Simulation summary

Crystal  Space group  System  Functional  Computed band-gap energy [eV]  experiment
Sc2RhSn  P4/mmm  -  DFT-LDA  0.00  -
Al4NPAs2  P-4m2  on the lattice of Ga4NPAs2  HSE06 hybrid DFT  1.37  -
MoAu  Pmmn  -  vdW-DF-cx  0.00  -
CdGeP2 (cadmium germanium diphosphide)  P-4m2  -  HSE06 hybrid DFT  0.50  CdGeP2 (chalcopyrite, I-42d): band gap 1.8 eV (77 K, direct, band-band peak, E parallel to c, undoped, photoluminescence)
NaAsSe2  R-3m  -  LC-ωPBE  5.45  NaAsSe2 (Pc): band gap 1.75 eV (powder, optical absorption edge)
MoSe2 (molybdenum(IV) selenide)  P4_2/mnm  -  HSE06 hybrid DFT  0.00  MoSe2 (P63/mmc): band gap 1.1 eV (n-type)
Rh5Ge3  Cmmm  -  HISS  0.00  Rh5Ge3 (Pbam): band gap 0 eV (a metal, no gap)
SrMg2Ti2O7  Imm2  at 12 GPa  evGW0@PBEsol  4.45  -
LaSrSb2As2  Amm2  -  HSE06 hybrid DFT  0.00  -
ZnPd5As  P4/mmm  lattice parameters set to MgPd5As values  GGA-PBEsol  0.00  -
BaCaCdSb2  Cmc21  -  GGA-PBEsol  0.21  -
LuCo3B2  P6/mmm  -  GGA-PBEsol  0.00  band gap 0 eV (a metal, no gap)
IrSi2  Fm-3m  -  GGA-PBEsol  0.00  -
NaAgAl2S2Te2  C2  -  DFT-LDA  1.60  -
ordered In0.5Al0.5P0.25Sb0.75  R3m  biaxially strained by -1% in the (0001) plane  HSE06 hybrid DFT  0.00  -
NaAcSbH  P-6m2  -  HSE06 hybrid DFT  1.11  -